We ran PBEsol on Fe2CoNiB4 [Pm] (Amm2 order) (remark: doubtful: it relaxed to a cell whose proportions differ from the given one's by over 8%) and found that its volume per atom is 7.7 Å³ per atom. When Nb$_2$MnPt$_9$ [P4/mmm, tetragonal] is calculated with PET-OMat-S (machine-learned potential), the bulk modulus B$_0$ is 224 GPa. When Mn$_2$Al$_3$Ga$_3$ [C222, orthorhombic] is calculated with v2-sregTM, the density of states N(E) averaged over approximately E$_F$ ± 0.2 eV is 0.300 states/eV per atom, the electron spin polarization in an energy window around E$_F$ is 50.83 % and the maximum site-projected spin moment is 1.950 Bohr magnetons. We ran LDA on Co$_2$AgS$_4$ [Fd-3m, cubic] (remark: doubtful: it includes the strain energy of another functional's geometry) and found that its formation energy per atom is -0.54 eV atom⁻¹. When IrPd$_2$AgO$_6$ [R3, rhombohedral] (on the lattice of IrNi2AgO6) is calculated with LDA+U, the density of states N(E) averaged over approximately E$_F$ ± 0.2 eV is 0.568 states/eV per atom. When MgRh2S4 [Fd-3m] is calculated with MS2, the calculated lowest direct band-gap energy E$_{dir}$ is 1.573 eV. When L12 ZrIr$_3$ [Pm-3m, cubic] (at 2 GPa) is calculated with r²SCAN, the a-axis lattice constant is 3.946 angstrom, the mass density is 18.05 g/cc, the average nearest-neighbor distance is 2.790 angstrom and the ⟨d$_{NN}$⟩ (Zr site, 12-fold coordination) is 2.790 angstrom. Experiment gives ZrIr3 (Cu3Au type, Pm-3m) at ambient pressure a = 3.943 Å. We ran HSE12s on Ca$_2$SOCl$_2$ [C2, monoclinic] and found that its electron band mass is 0.71 m0. We ran WC on CaMnCl6 (calcium manganese chloride) [R-3] and found that its magnetic moment per atom is 0.38 μ_B/atom. When MoP$_2$ [Cmc2$_1$, orthorhombic] (at 3 GPa) is calculated with LDA, the density of states N(E) averaged over approximately E$_F$ ± 0.2 eV is 0.160 states/eV per atom. When monoclinic HfO$_2$ [P2$_1$/c, monoclinic] (+4.5% shear strain between [010] and [001]) is calculated with rSCAN, the calculated lowest direct band-gap energy E$_{dir}$ is 4.709 eV. Experimentally, unstrained HfO2 (monoclinic, P21/c) has a smallest direct gap of 5.61 eV (powder, 300 K, diffuse reflectance). When CI3F3Sn [C2/m] is calculated with LDA (remark: doubtful), the orientationally averaged effective hole mass (harmonic average) is 1.388 m0. When In$_4$NP$_2$As [Pm, monoclinic] (-1% biaxial strain in the (100) plane) is calculated with PBEsol, the calculated band gap E$_g$ is 0.00 eV. When TiBi$_2$FeO$_6$ [R-3, rhombohedral] is calculated with PET-OMat-S (machine-learned potential) (remark: without LO-TO splitting), the highest-frequency Γ mode without LO–TO splitting is 644 cm⁻¹. When Na5HF4 [C2/m] is calculated with LDA, the calculated lowest direct band-gap energy E$_{dir}$ is 5.062 eV. We ran r²SCAN on ZnN$_6$ [C2, monoclinic] (-1% biaxial strain in the (001) plane) and found that its orientationally averaged effective hole mass (harmonic average) is 1.642 m0, its E(ε) − E(0) is 0.904 meV per atom and its mean biaxial stress (tension positive) is -0.549 GPa. When Ba2FeTaO6 [P4/mmm] (on the lattice of Sr2FeTaO6) is calculated with r²SCAN, the calculated band gap E$_g$ is 0.00 eV. When RbKTiCl$_6$ [I-4, tetragonal] is calculated with r²SCAN, the volume per atom is 27.1 Å³ per atom. When LaMnAl$_6$ [P4/mmm, tetragonal] (spins alternating (110) planes) is calculated with r²SCAN, the magnetic moment per atom is 0.00 μ_B/atom. When UPdAl [P-62m, hexagonal] is calculated with BEEF-vdW, the density of states N(E) averaged over approximately E$_F$ ± 0.2 eV is 1.685 states/eV per atom, the electron spin polarization in an energy window around E$_F$ is 60.16 % and the maximum site-projected spin moment is 2.277 Bohr magnetons. We ran HSE06 on Ba$_2$TlVO$_6$ [R-3, rhombohedral] (remark: doubtful: the cell is unstable against strain in DFT) and found that its bulk modulus B$_0$ is 149 GPa. We ran SCAN on GaAlBP$_3$ [Cm, monoclinic] (on the lattice of GaAlBAs3) and found that its orientationally averaged effective hole mass (harmonic average) is 0.258 m0. We ran r²SCAN on Mg$_4$Pt$_3$Al [P4/mmm, tetragonal] and found that its mass density is 9.160 g/cc, its average nearest-neighbor distance is 2.754 angstrom, its a-axis lattice constant is 4.136 angstrom, its c-axis lattice parameter is 7.519 angstrom and its ⟨d$_{NN}$⟩ (Al site, 12-fold coordination) is 2.895 angstrom. We ran PET-OMat-S (machine-learned potential) on Mg$_3$La$_3$Pt$_2$Zn [P-62m, hexagonal] and found that its C$_{44}$ is 29.46 GPa, its Hill-averaged Poisson ratio is 0.320, its v$_L$ (polycrystal) is 3.502 km/s, its polycrystalline shear wave velocity is 1.800 km/s and its Debye temperature derived from elastic moduli is 207.3 K. We ran r²SCAN on rhombohedral S [R-3, rhombohedral] (+0.75% biaxial strain in the (0001) plane) (remark: doubtful) and found that its electron band mass is 1.31 m0. When C$_{17}$H$_{13}$F$_3$O$_5$S [P-1, triclinic] is calculated with rVV10 (remark: without LO-TO splitting), the highest-frequency Γ mode without LO–TO splitting is 3149 cm⁻¹. When AgBC$_4$P$_4$ [P-43m, cubic] is calculated with PBEsol, the 193 nm refractive index is 1.647, the optical constant k at λ = 193 nm is 0.631, the isotropically averaged refractive index n(λ → ∞) is 1.971 and the birefringence (n$_e$ − n$_o$) is 0.000. When hcp Cu [P63/mmc] (+3% biaxial strain in the (0001) plane) is calculated with GFN1-xTB (tight binding), the volume per atom is 14.4 Å³ per atom. When unstrained Cu (Fm-3m) is measured, the volume is 11.81 Å³/atom (diffraction). We ran PBEsol on MgHf$_4$TiNi$_6$ [Imm2, orthorhombic] (-1% biaxial strain in the (001) plane) and found that its calculated band gap E$_g$ is 0.00 eV. When Ca$_4$H$_6$BrCl [C2/m, monoclinic] (-1.5% uniaxial strain along [010]) is calculated with AM05, the orientationally averaged effective hole mass (harmonic average) is 0.210 m0. We ran HSE12 on 3R-MoSe$_2$ [R3m, rhombohedral] (-1% uniaxial strain along [0001]) and found that its calculated lowest direct band-gap energy E$_{dir}$ is 2.179 eV. Experimentally, unstrained MoSe2 (P63/mmc) has a smallest direct gap of 1.55 eV (single crystal, 300 K, A exciton transition energy, exciton binding not added, piezoreflectance). When Sr$_2$Ir [C2/m, monoclinic] is calculated with PBEsol, the optical reflectance for 589 nm light is 44.06 %, the 589 nm refractive index is 2.820, the optical constant k at λ = 589 nm is 2.360, the 193 nm refractive index is 1.015, the optical constant k at λ = 193 nm is 1.316 and the lowest zone-centre optic mode frequency (negative when imaginary) is 44.09 cm⁻¹.